crystal	symmetry	system	theory	remark	result	expt.
NbVMo3	C2/c	Fe substituting for Mo (next to 7 Mo, 6 Nb and 1 V), 1 in 18	SOGGA	-	density of states within about 0.4 eV of the Fermi level 0.652 states/eV per atom	-
MgH2OCl2	Pnma, no. 62	(001) face, 11.3 Å thin film	r2SCAN	-	electron affinity 2.59 eV	-
Cr5MnSi2	P-4m2	neutral Mn vacancy, 32-atom cell	HISS	-	density of states within about 0.4 eV of the Fermi level 0.466 states/eV per atom	-
La3Pt7Ag2	C2/m, no. 12	neutral vacant La site (VLa) (20-fold site), 36-atom supercell, referenced to the pure elements	HSE06	doubtful: it includes the strain energy of another functional's geometry	defect formation energy 2.64 eV	-
MgZn5S5Se	R3m	neutral Se interstitial, 48-atom cell	r2SCAN+D4	-	calculated widest gap near the Fermi level 2.021 eV; calculated gap between filled and empty levels 2.021 eV	-
Cs2IrClBr5	I4mm, no. 107	(100) face, 11.0 Å thin film	PBEsol	-	surface energy 0.11 J/m2	-
Ra2AuO3	Immm, no. 71	-	r2SCAN	-	volume 19.9 Å³/atom	-
MgLaNi2Si2	P-3m1, no. 164	(11-20) face, 4.1 Å thin film	r2SCAN	-	surface energy 1.31 J/m2	-
Sr2Ir4SnSb3	P-4m2, no. 115	neutral vacant Sb site (VSb) (4-fold site), 30 atoms per supercell	HSE12s	-	density of states within about 0.4 eV of the Fermi level 0.468 states/eV per atom	-
Ga5As3Te3	Pmm2, no. 25	neutral vacant Te site (VTe) (3-fold site), 66 atoms per supercell	r2SCAN	-	mean outward shift of the defect site's first shell of neighbours -0.638 Å; largest shift of a host atom 0.926 Å	-
MgCu2SiS2Se2	Fmm2	-	PBEsol+D3(BJ)	-	calculated band gap 1.33 eV	-
CaMnIn4S8	R3m, no. 160	Ga atom occupying an In lattice site (GaIn) (4-fold site), 1 in every 8 substituted	r2SCAN	not the ground state	density of states within about 0.4 eV of the Fermi level 0.108 states/eV per atom; spin polarisation near the Fermi level 94.70 %; net spin moment of the cell 9.977 μB; largest spin moment on one atom 4.451 μB	-
Cr6AlP	Pm-3, no. 200	neutral Cr-on-Al antisite defect (CrAl), 32-atom supercell, referenced to the pure elements	LAK	doubtful: it includes the strain energy of another functional's geometry	defect formation energy 1.91 eV	-
BaBiS2F	P4/nmm, no. 129	-	HISS	-	calculated smallest direct gap 1.536 eV	-
Sr2OTe	Cmcm, no. 63	(110) face, 12.2 Å thin film	HSE06	-	calculated band gap 2.47 eV	-
Al3In2P3Sb2	Imm2	-	r2SCAN	-	volume 25.8 Å³/atom	-
CuRhSiS4	Imma, no. 74	neutral vacant Rh site (VRh), 56-atom supercell, referenced to the pure elements	LDA	doubtful: it includes the strain energy of another functional's geometry	defect formation energy 4.02 eV	-
Mn3Fe2Ge3	P6_3/mcm, no. 193	-	PBEsol	-	net moment 1.47 μB/atom	-
MAX-phase V2GaC	-	Fe atom occupying a vanadium lattice site (Fe_V), 25% Fe-doped	mBEEF	-	density of states within about 0.4 eV of the Fermi level 0.488 states/eV per atom; spin polarisation near the Fermi level -21.47 %; net spin moment of the cell 1.774 μB; largest spin moment on one atom 1.828 μB	-
TiAlN	I-4m2	(100) surface, 6.2 Å film	PBEsol	-	calculated band gap 0.00 eV	-
Zr3Se4Te2	-	S atom occupying a Te lattice site (STe) in a sheet, 25% S-doped	HSE06	-	ionization energy 5.59 eV	-
Ir3Rh3Pt	R-3, no. 148	(10-11) face, 11.2 Å thin film	HSE06	-	density of states within about 0.2 eV of the Fermi level 0.906 states/eV per atom	-
Cd8S6TeSe	Pm, no. 6	-	PET-MAD-S 1.6 (machine-learned potential)	-	energy of formation -0.77 eV/atom	-
Ga8Se3S5	P1, no. 1	neutral vacant Ga site (VGa) (site 3 of 8), 32 atoms per supercell	PBEsol+D3	-	calculated widest gap near the Fermi level 1.131 eV; calculated gap between filled and empty levels 0.000 eV	-
MoSSe	Pnnm, no. 58	nanosheet, 1L nanosheet	r2SCAN+rVV10	-	calculated band gap 1.79 eV	MoSSe (P3m1): optical gap = 1.78 eV (film, 1 layer, 0 K, photoluminescence of the neutral exciton)
Pb2CdSeTe2	C2/m	neutral Cd vacancy (next to 6 Te), 36-atom cell	HSE06	-	calculated gap between filled and empty levels 0.000 eV	-
BaLaSi2	Cmcm, no. 63	(100) face, 11.4 Å thin film	r2SCAN+rVV10	-	density of states within about 0.2 eV of the Fermi level 0.681 states/eV per atom	-
Sc2Te3	Immm, no. 71	(010) face, 17.3 Å thin film	HISS	-	ionization energy 5.53 eV	-
Ca3PtAl3Sn2	P-62m, no. 189	(10-10) face, 18.8 Å thin film	vdW-DF3-opt1	doubtful: it includes the strain energy of another functional's geometry	surface energy 1.03 J/m2	-
Ti4MoIr5	P4/mmm	-	LDA	doubtful: it includes the strain energy of another functional's geometry	energy of formation -0.73 eV/atom	-
LuBiO3	Pnma, no. 62	(100) face, 12.2 Å thin film	r2SCAN+D3(BJ)	-	ionization energy 5.71 eV	-
Mg2Au4AgZn	P4/mmm, no. 123	neutral N interstitial defect (N_i), 32 atoms per supercell	r2SCAN	-	largest shift of a host atom 0.352 Å	-